First-principles data

Cs2RbKHf2Mo2N8 (P21)
functional: HSE06 hybrid DFT
theoretical band gap: 2.9 eV

RbCuS2 (Cmcm)
functional: HSE06 hybrid DFT
theoretical band gap: 1.4 eV

Ta2SrSi4O14 (Pc, #7)
functional: HSE06 hybrid DFT
theoretical band gap: 5.8 eV

lanthanum yttrium antimonide (LaY3Sb4) (Pm-3m, #221)
functional: r2SCAN meta-GGA
theoretical band gap: 0.0 eV

LiRh2Ga3 intermetallic (P-3m1, #164)
functional: GGA-PBEsol
theoretical band gap: 0.0 eV

Sm5TaMoO12 (C2)
functional: HSE06 hybrid DFT
remark: 4f levels left out
theoretical band gap: 2.4 eV

scandium gallium nitride (ScGa3N4) (P6_3mc, #186)
functional: HSE06 hybrid DFT
theoretical band gap: 3.6 eV

zirconium tin nitride (ZrSnN2) (R-3m, #166)
functional: HSE06 hybrid DFT
theoretical band gap: 0.3 eV

BaPd intermetallic (Fm-3m, #225)
functional: r2SCAN meta-GGA
theoretical band gap: 0.0 eV

iron orthotantalate (I4_1md, #109)
functional: r2SCAN+U
theoretical band gap: 2.5 eV

SrTa2O6 (P4/mmm)
functional: HSE06 hybrid DFT
theoretical band gap: 3.6 eV
observed: SrTa2O6 (Pnma): band gap = 4.4 eV (powder, diffuse-reflection absorption spectroscopy)

CdHgMgRb2Te4 (I222, #23)
functional: HSE06 hybrid DFT
theoretical band gap: 2.2 eV

Ti6NiSr18Ge2O36 (Fmmm, #69)
functional: HSE06 hybrid DFT
theoretical band gap: 2.8 eV

zirconium titanium oxide (ZrTi3O8) (P2/c, #13)
functional: HSE06 hybrid DFT
theoretical band gap: 4.6 eV

beryllium orthosilicate (R-3, #148)
functional: HSE06 hybrid DFT
theoretical band gap: 7.9 eV
observed: band gap = 8.5 eV (single crystal, 300 K, estimate from VUV reflection and luminescence excitation spectra)

rock-salt TiC (Fm-3m)
functional: HSE06 hybrid DFT
theoretical band gap: 0.0 eV